First-principles data

compound	symmetry	case	measured	theory	remark	result
SmPd2Ga2	I4/mmm	-1% biaxial strain in the (110) plane	-	DFT (LDA)	-	N(E) within ~0.2 eV of EF 2.417 states/eV per atom; spin polarization around the Fermi energy 77.32 %; max. atomic spin moment ms 5.455 Bohr magnetons; strain energy Es 1.575 meV/atom; mean biaxial stress (tension positive) -1.287 GPa
rhombohedral AlGaIn2Se6	#146	-	-	r2SCAN+rVV10	doubtful	N(E) within ~0.2 eV of EF 0.011 states/eV per atom
tetragonal As5Co6Sr2	#139	-	-	DFT-PBE	-	computed band gap on the k-point mesh, which may exceed the true gap (0 if below 0.1 eV) 0.00 eV
orthorhombic AlAs4Ga3	#38	P = 6 GPa	Ga0.75Al0.25As (alloy, F-43m): band gap = 1.81 eV (film, 300 K, direct, reflectivity)	HSE03	-	computed minimum direct band gap 1.661 eV
hexagonal AlN (aluminum nitride)	#194	-	AlN (F-43m): smallest direct gap = 5.93 eV (film, spectroscopic ellipsometry)	GW (G₀W₀@PBE)	-	computed minimum direct band gap 3.952 eV
cubic BaHg	#221	-	-	PET-OMAD-S (machine-learned potential)	-	aggregate compressional wave velocity VP 2.357 km/s; aggregate shear-wave velocity VS 1.312 km/s; Debye characteristic temperature from elastic data 133.8 K
hexagonal CrN2Zr	#187	-	-	PET-OMat-S (machine-learned potential)	not the ground state	volume per atom 12.6 Å³ per atom
wurtzite zinc selenide	-	+2.4% biaxial strain parallel to (10-10)	unstrained ZnSe (zinc blende, F-43m): highest zone-centre phonon = 205 cm⁻¹ (powder, 300 K, Raman scattering)	PBEsol+D3	without LO-TO splitting	highest Γ-point phonon frequency 228 cm^-1